crystal & symmetry & system & method & result & experiment \\
\hline
NdSbTe & P4/nmm & - & r2SCAN+rVV10 & closest Sb–Sb contact distance 3.05 Å; nearest-neighbour bond length d(Nd–Te) 3.20 Å & - \\
HfBaN$_{2}$ & P4/nmm & - & r2SCAN+SOC & a-axis electrical conductivity per relaxation time σ/τ of the undoped material at 900 K 0.00092 ×10¹⁸ per Ω m s; undoped electrical conductivity over relaxation time along the c axis at 900 K 4.5e-05 ×10¹⁸ per Ω m s & - \\
BaTaSbO6 & P-31c & at 300 K & DFT (r2SCAN) & median MFP of heat-carrying phonons 21 nm; median group velocity v$_{g}$ of the heat carriers 2.5 km s⁻¹; median relaxation time of heat-carrying phonons 9.7 ps & - \\
AgGaTe2 & I-42d & - & r2SCAN+rVV10 & frequency-pressure slope of the highest phonon mode 5.4 cm-1/GPa; Grüneisen constant of the highest-frequency vibration 1.29; lowest mode Grüneisen constant from 50 cm-1 upwards -0.5; bulk modulus B 49 GPa & bulk modulus 41.2 GPa (by x-ray diffraction under pressure, on a powder) \\